Simulation summary

Cs2TeSe4 [Cmcm]; r²SCAN+rVV10; net spin moment: 0.00 μB/atom
BaZn(CO3)F2 [P63/m]; r²SCAN+rVV10; crystal density: 5.10 g/cm^3; ΔE vs. competing phases: -27 meV atom⁻¹; cohesive energy per atom: 5.37 eV per atom
quadruple perovskite LaMn3Cr4O12; GGA-PBE; net spin moment: 0.00 μB/atom
PdTa2S5 [C2/m]; r²SCAN+rVV10; V/N: 18.8 Å^3/atom
SiO2 [P3121]; HSE; calculated smallest valence-to-conduction band separation at the same k-point: 7.77 eV [measured: SiO2 (P42/mnm): optical gap = 8.75 eV (single crystal, 290 K, optical absorption threshold)]
Ca3SnTe4 [R-3m]; r²SCAN; crystal density: 4.76 g/cm^3; ΔE vs. competing phases: 25 meV atom⁻¹; cohesive energy per atom: 3.81 eV per atom
Cr5O12 [Pbcn], element: Li; r²SCAN+U; average Li intercalation voltage: 3.07 V; specific capacity Q at full Li insertion: 15 mAh/g
Mn3FeIr6 [I4/mmm]; r²SCAN; formation energy per atom: -0.30 eV per atom
Ti2Ga3 [P4/m]; the RPA on formation and cohesion (on PBEsol's orbitals); RPA cohesive energy: 3.83 eV per atom
NiBe [Pm-3m]; r²SCAN; modulus of rigidity (G): 71 GPa; E-modulus: 190 GPa [measured: Young's modulus = 186 GPa (B2)]
CrSCl [Pmmn]; spin-polarised G0W0@HSE06; height of the lowest empty d state above the conduction band bottom from one-shot GW on top of HSE06: 0.00 eV
Ca4Pt4CuAg [Pmmm]; r²SCAN; crystal density: 8.80 g/cm^3; cohesive energy per atom: 4.59 eV per atom; density of states at the Fermi level: 0.30 per eV per atom
Lu3CuAu2In3 [P-62m]; r²SCAN; modulus of rigidity (G): 49 GPa; E-modulus: 126 GPa
LiBO2 [Pna21]; r²SCAN; crystal density: 2.87 g/cm^3; ΔE vs. competing phases: -18 meV atom⁻¹ [measured: LiBO2 (phase not stated): density = 2.18 g/cm³ (298 K, monoclinic)]
AgCoCrF7 [Cc]; r²SCAN+rVV10; net spin moment: 0.00 μB/atom
U2WC3 [P63/mmc]; r²SCAN; V/N: 12.9 Å^3/atom